Computed values

When Ge$_{5}$Se$_{2}$Te$_{3}$ (R-3m, no. 166) (at a pressure of 1.5 GPa) is calculated with HSE, the calculated smallest direct gap is 0.433 eV.

We ran GW (G0W0 from LDA) on h-BN (P6$_{3}$/mmc, no. 194) and found that its calculated smallest direct gap is 4.989 eV. In experiments on BN (hexagonal (layered), P63/mmc), the smallest direct gap is 6.42 eV (film, 300 K, photocurrent excitation spectroscopy).

We ran GGA-PBE on AlGa$_{5}$N$_{6}$ (Cm, no. 8) (at a pressure of 5 GPa) and found that its calculated smallest direct gap is 2.241 eV.

When HgCd$_{5}$S$_{6}$ (P3m1, no. 156) is calculated with HSE06@PBE, the calculated smallest direct gap is 1.621 eV.

We ran r²SCAN on Sn$_{3}$Ge$_{3}$Se$_{3}$TeS$_{2}$ (Amm2, no. 38) (remark: doubtful: the gap is so narrow that the bands may be crossed or inverted) and found that its calculated smallest direct gap is 0.225 eV.

When GeSiN$_{2}$ (R3m, no. 160) (+1% (0001) biaxial strain) is calculated with PBE+D3(BJ), the calculated smallest direct gap is 2.180 eV.

When Ag$_{5}$Cl$_{3}$I$_{2}$ (Immm, no. 71) (+1% (001) biaxial strain) is calculated with GGA-PBE, the calculated smallest direct gap is 1.015 eV.

When HfZrO$_{4}$ (P-4m2, no. 115) (using the ZrTiO$_{4}$ cell parameters) is calculated with GW (G0W0 from LDA), the calculated smallest direct gap is 6.304 eV.